{"formula": "NbW3", "sg": "P4/mmm", "case": "[100]–[001] shear strain: +4.5%", "xc": "PBEsol", "near-Fermi-level density of states (DOS, window half-width ≈ 0.2 eV) [states/eV per atom]": 0.390, "average band velocity magnitude at EF [10⁵ m/s]": 7.905, "E_strained − E_unstrained [meV/atom]": 12.92, "shearing stress (τ) [GPa]": 5.477}
{"formula": "ordered Fe3Ge0.5Si0.5", "sg": "P4/mmm", "case": "-1% (001) biaxial strain", "xc": "PW91", "near-Fermi-level density of states (DOS, window half-width ≈ 0.2 eV) [states/eV per atom]": 0.735, "spin polarization around the Fermi energy [%]": -63.10, "maximum local spin moment [μ_B]": 2.180}
{"formula": "Co3Cu4Pt", "sg": "P3m1", "xc": "PBE", "near-Fermi-level density of states (DOS, window half-width ≈ 0.2 eV) [states/eV per atom]": 0.600, "spin polarization around the Fermi energy [%]": -45.16, "maximum local spin moment [μ_B]": 1.685}
{"formula": "Ni3Sn4", "sg": "C2/m", "case": "-0.5% (001) biaxial strain", "xc": "AM05", "near-Fermi-level density of states (DOS, window half-width ≈ 0.2 eV) [states/eV per atom]": 0.402}
{"formula": "Au2HgSnTe4", "sg": "I-42m", "case": "under an applied pressure of 1 GPa", "xc": "PBEsol", "near-Fermi-level density of states (DOS, window half-width ≈ 0.2 eV) [states/eV per atom]": 0.143}
{"formula": "PtNiGeSi", "sg": "Pm", "case": "+2% (010) biaxial strain", "xc": "RPBE", "near-Fermi-level density of states (DOS, window half-width ≈ 0.2 eV) [states/eV per atom]": 0.382}
{"formula": "fcc iron", "sg": "Fm-3m", "xc": "PBE", "remark": "not the ground state; doubtful", "near-Fermi-level density of states (DOS, window half-width ≈ 0.2 eV) [states/eV per atom]": 1.571}
{"formula": "double perovskite Ba2CoMoO6", "xc": "LDA", "near-Fermi-level density of states (DOS, window half-width ≈ 0.2 eV) [states/eV per atom]": 0.448, "spin polarization around the Fermi energy [%]": -98.75, "maximum local spin moment [μ_B]": 2.591, "experiment": "ordered moment = 2 μB (for Co, 4 K, neutron diffraction)"}